DFT (r2SCAN) gives AlBPSb (space group #156) (P = 9 GPa) (remark: doubtful) an effective mass of electrons of 0.35 m0.
PBE+D3(BJ) predicts that rock-salt strontium monosulfide (+1.5% biaxial strain parallel to (001), zero out-of-plane strain) (remark: doubtful) has an effective mass of electrons of 0.43 m0.
Measurements on unstrained CuCl (F-43m) find an electron mass of 0.5 m_e (quoted handbook value). DFT-LDA gives CuCl (copper monochloride) (space group #216) (in the CuBr lattice) an effective mass of electrons of 0.16 m0.
rSCAN gives ZrSiC2 (space group P3m1) (+2.4% uniaxial strain along [11-20], other dimensions held) (remark: doubtful) an effective mass of electrons of 0.29 m0.
Measurements on unstrained InP (F-43m) find an electron mass of 0.08 m_e (300 K). mBJ predicts that InP (indium monophosphide) (-1.2% [111] uniaxial strain) has an effective mass of electrons of 0.12 m0.
DFT (r2SCAN) predicts that BN (boron nitride) (space group #216) (under biaxial strain of -0.5% in the (111) plane) has an effective mass of electrons of 0.38 m0.
In the lab, SiC (F-43m) shows an electron mass of 0.31 m_e (zincblende). PBE+D3 gives 3C-carborundum (remark: doubtful) an effective mass of electrons of 0.29 m0.
DFT-LDA predicts that GaAlP2 (space group P-4m2) (+2.4% biaxial strain in the (110) plane) has an effective mass of electrons of 0.33 m0.